Calculated properties

B1 LaS by PET-OMAD-S (machine-learned potential) -> average volume per atom 25 Å³ per atom; vs experimental value: volume = 24.24 Å³/atom (diffraction)